Computed values

According to optB88-vdW, CuGe$_4$Se$_3$Te$_2$ [I4mm, no. 107] (at 2 GPa) has a calculated band gap of 0.00 eV. At the MACE-MPA-0+D3(BJ) (machine-learned potential) level, LiZrIrSi [F$\bar{4}$3m, no. 216] shows a compression modulus of 234 GPa. At the PET-MAD-S 1.6+D3(BJ) (machine-learned potential) level, Mg$_2$HfGeO$_6$ [R3, no. 146] (+2.4% uniaxial strain along [0001]) shows an energy relative to the unstrained structure of 4.403 meV atom⁻¹ and a uniaxial normal stress (compression negative) of 5.518 GPa. At the M05 level, K2MgZrSe3S [C2/m] (C2/m order with 44% unlike pairs) shows a calculated band gap of 2.66 eV. At the GLLB-SC level, chalcopyrite silver gallium sulfide (+1.6% biaxial strain in the (100) plane) shows a hole eff. mass (directional harmonic avg.) of 0.555 m₀. At the PET-OMAD-S+D3(BJ) (machine-learned potential) level, WMo2S2Se4 [Cm] (-1.2% biaxial strain in the (001) plane) shows an atomic volume of 17.6 Å^3/atom. According to hybrid DFT (HSE06), TaNb2Mo13 [P4/mmm] (remark: doubtful) has a density of states N(E) averaged over approximately E$_F$ ± 0.4 eV of 0.357 states/eV per atom. At the DFT-PBEsol level, AgBi$_2$ [P$\bar{3}$m1, no. 164] shows an atomic volume of 27.4 Å^3/atom. Experimentally, BeO (P63mc) has a band gap of 10.6 eV. According to r2SCAN0, B1 beryllium oxide has a calculated E$_g$^dir of 12.37 eV. According to PBEsol+SOC, UNi$_5$Si$_3$ [P4/mmm, no. 123] (remark: doubtful) has a density of states N(E) averaged over approximately E$_F$ ± 0.2 eV of 1.680 states/eV per atom and a max. atomic spin moment m$_s$ of 0.010 μB. According to DFT (r2SCAN), MgAg$_2$SnSe$_4$ [I$\bar{4}$, no. 82] has a calculated E$_g$^dir of 0.758 eV. At the DFT (r2SCAN) level, Ru$_4$PtNi [Cm, no. 8] (Cm order with 38% unlike pairs) shows an atomic volume of 13.4 Å^3/atom. According to DFT (LDA), RbAlSbH [P6$_3$mc, no. 186] has a ΔE$_f$ of -0.40 eV atom⁻¹. At the DFT (r2SCAN) level, CuNi2IO6 [R3] shows a density of states N(E) averaged over approximately E$_F$ ± 0.2 eV of 0.298 states/eV per atom, a degree of spin polarisation around E$_F$ of -75.39 % and a max. atomic spin moment m$_s$ of 1.671 μB. At the rev-vdW-DF2 level, AuHf3N [Pm-3m, #221] (+2% biaxial strain in the (110) plane) shows a density of states N(E) averaged over approximately E$_F$ ± 0.2 eV of 0.568 states/eV per atom. According to DFT-PBEsol, Ag$_8$Al$_2$P [C2/m, no. 12] (on the lattice of Pd8Al2P) has a density of states N(E) averaged over approximately E$_F$ ± 0.4 eV of 0.300 states/eV per atom. According to DFT-PBEsol, Sn$_3$SiC [Ima2, no. 46] (at 2 GPa) (remark: doubtful) has a density of states N(E) averaged over approximately E$_F$ ± 0.2 eV of 0.295 states/eV per atom. At the hybrid DFT (HSE06) level, Y3Sc2GaN6 [Pmm2] (on the lattice of Y3Sc2InN6) shows a calculated E$_g$^dir of 1.419 eV. According to rev-vdW-DF2, ScHSSe [Cmc2$_1$, no. 36] (+1% biaxial strain in the (010) plane) has a hole eff. mass (directional harmonic avg.) of 0.497 m₀, a median energy of optical transitions of 4.443 eV, an energy relative to the unstrained structure of 1.321 meV atom⁻¹ and an average of the two in-plane principal stresses (tension taken as positive) of 1.041 GPa. In experiments on unstrained InSb (F-43m), the volume is 34.12 Å³/atom (diffraction). At the SG4 level, zinc-blende InSb [F-43m] (+1.6% biaxial strain in the (110) plane) shows an atomic volume of 35.3 Å^3/atom. According to SevenNet-0 (machine-learned potential), Cr3Pd [Pm-3n] has a stiffness matrix element C11 of 351.9 GPa, a stiffness matrix element C12 of 166.9 GPa and a stiffness matrix element C44 of -15.68 GPa. At the PET-OMAD-S+D3(BJ) (machine-learned potential) level, Ca$_2$WSeO$_8$ [P2/c, no. 13] (+2.25% uniaxial strain along [100]) shows an atomic volume of 12.3 Å^3/atom. At the MACE-MPA-0 (machine-learned potential) level, CaCoNiSi$_2$ [P4$_2$/mmc, no. 131] (remark: without LO-TO splitting) shows a maximum zone-center phonon frequency (no LO-TO splitting) of 310 1/cm. According to DFT-PBEsol, copper aluminum diselenide [Pmm2, no. 25] has an energy relative to the I$\bar{4}$2d ordering of 10.52 meV atom⁻¹. According to HSEsol, TaPd$_9$Ga$_2$ [P4/mmm, no. 123] has a calculated band gap of 0.00 eV. According to PET-MAD-S 1.6 (machine-learned potential), Nb2Sn [I4/mmm] has an atomic volume of 19.4 Å^3/atom. At the HSE06+D3(BJ) level, C$_3$H$_5$NSe$_2$ [P$\bar{1}$, no. 2] shows a ΔE$_f$ of -0.01 eV atom⁻¹. At the hybrid DFT (HSE06) level, BaNiCl$_6$ [R$\bar{3}$m, no. 166] (at 2 GPa) shows a photon energy at which the absorption coefficient reaches 10 μm⁻¹ of 1.581 eV, a reflectivity R(λ = 589 nm) of 37.20 %, a n(589 nm) of 3.268, an Im(ñ) at 589 nm of 1.612, a n(193 nm) of 1.384 and an Im(ñ) at 193 nm of 0.053. At the rVV10 level, CoRu$_2$Sb [Fm$\bar{3}$m, no. 225] (+1% biaxial strain in the (111) plane) shows an atomic volume of 15.3 Å^3/atom. At the DFT-PBEsol level, Rh$_2$Ni [P$\bar{3}$m1, no. 164] shows an atomic volume of 12.6 Å^3/atom. At the v2-sregTM level, FeMn$_3$Ni$_3$ [R3m, no. 160] (+0.8% uniaxial strain along [0001]) shows a density of states N(E) averaged over approximately E$_F$ ± 0.2 eV of 1.524 states/eV per atom. According to MS0, Pt$_7$Al [Fm$\bar{3}$m, no. 225] (at 6 GPa) (remark: doubtful) has a density of states N(E) averaged over approximately E$_F$ ± 0.2 eV of 0.964 states/eV per atom.